DFT (PBEsol) run on BaCa3Al2Nb2O12 (space group I4mm, #107) (remark: doubtful) finished: me* = 0.40 m₀
DFT (PBE) run on InGa2AlP4 (space group Cm) finished: direction-averaged hole mass mh (harmonic mean) = 0.225 m₀
HSE06@PBE run on Sr2PbO4 (space group I4/mmm), at 4 GPa finished: theoretical minimum direct energy gap = 3.136 eV [experiment: Sr2PbO4 (Pbam): optical gap 1.75 eV (roughly, at room temperature, by diffuse reflectance, on a powder)]
MACE-MPA-0 (machine-learned potential) run on La2GaAlS6 (space group P4/mmm, #123) finished: ΔHf = -1.25 eV per atom
vdW-DF2 run on RuIrO4 (space group Cmmm, #65), biaxial ε∥ = -1.5%, (100) plane finished: mean density of states in a window of roughly ±0.2 eV centred on EF = 0.512 states/eV per atom, strain energy per atom = 9.374 meV/atom, average in-plane stress (tensile positive) = -9.127 GPa
PET-MAD-S 1.6 (machine-learned potential) run on Ge3N4 (germanium nitride) (space group P31c, #159), biaxial ε∥ = +1.5%, (0001) plane finished: strain energy per atom = 6.225 meV/atom, average in-plane stress (tensile positive) = 5.301 GPa
AM05 run on NbSe2 (niobium diselenide), atomically thin sheet finished: ΔHf = -0.88 eV per atom
DFT (PBE) run on LaRu2P2 (space group I4/mmm, #139), biaxial ε∥ = -1.2%, (110) plane finished: average volume per atom = 17.5 Å³ per atom
PET-OMat-S (machine-learned potential) run on MoCo2 (space group Fd-3m, #227), biaxial ε∥ = -1.2%, (001) plane finished: average volume per atom = 11.8 Å³ per atom
SevenNet-l3i5 (machine-learned potential) run on LuScSi2O7 (space group C2, #5) (remark: without LO-TO splitting) finished: maximum zone-center phonon frequency (no LO-TO splitting) = 1065 cm-1
hybrid DFT (HSE06) run on SiC (space group P-6m2), -1% uniaxial strain along [1-100] finished: theoretical minimum direct energy gap = 2.771 eV [experiment: unstrained SiC (3C, F-43m): smallest direct gap 6.0 eV (298 K)]
rSCAN run on hexagonal niobium diboride, under 5 GPa finished: average volume per atom = 9.1 Å³ per atom